Task: estimate the DFT (LDA) result for BiY$_2$FeO$_6$ (R3) (remark: not the ground state).
Answer: largest spin moment on one atom 3.853 μB

Task: estimate the DFT (LDA) result for CoHgF$_2$ (R$\bar{3}$m) (↑↑ spin arrangement).
Answer: largest spin moment on one atom 2.407 μB

Task: estimate the PBEsol+U result for gadolinium gallium garnet (Gd$_3$Ga$_5$O$_{12}$).
Answer: largest spin moment on one atom 6.850 μB

Task: estimate the CAM-B3LYP result for MnBeSe2 (I-42d) (remark: not the ground state).
Answer: largest spin moment on one atom 4.494 μB

Task: estimate the DFT (PBEsol) result for A15 V3Ga (Pm-3n) (spins ferromagnetic) (remark: doubtful).
Answer: largest spin moment on one atom 0.001 μB and spin polarisation near the Fermi level -1.94 %

Q: What does hybrid DFT (HSE06) give for Cd$_2$CrAl$_3$O$_8$ (R$\bar{3}$m) (strained +1.12% in shear between [11$\bar{2}$0] and [0001])?
A: The largest spin moment on one atom is 2.904 μB, the energy relative to the unstrained cell is 0.275 meV/atom and the shear stress is 0.719 GPa.

Task: estimate the r2SCAN+rVV10 result for FeS$_6$F$_2$ (P$\bar{1}$) (antiferromagnetic order between adjacent (100) planes).
Answer: largest spin moment on one atom 3.613 μB and energy relative to the ferromagnetic start -11.07 meV per Fe atom

Q: What does hybrid DFT (HSE06) give for CrMnSb$_2$O$_8$ (Cmmm) (strained +2.25% in shear between [010] and [100])?
A: The largest spin moment on one atom is 3.769 μB.

Q: What does sX-LDA give for Ag$_2$Cr$_3$TaS$_8$ (R$\bar{3}$m) (120° magnetic order)?
A: The largest spin moment on one atom is 3.372 μB.

Task: estimate the DFT (LDA) result for cubic perovskite thallium manganese fluoride (remark: doubtful: the result may have an error that comes from the set-up or the analysis).
Answer: largest spin moment on one atom 4.088 μB
Experimentally, it has an ordered moment of 4.9 μB (for Mn, neutron powder diffraction).

Task: estimate the DFT (PBEsol) result for Eu$_2$H$_3$Cl (P$\bar{3}$m1).
Answer: largest spin moment on one atom 6.638 μB

Task: estimate the TASK result for NaBaVF6 (P312) (-0.5% biaxial strain in the (0001) plane).
Answer: largest spin moment on one atom 1.970 μB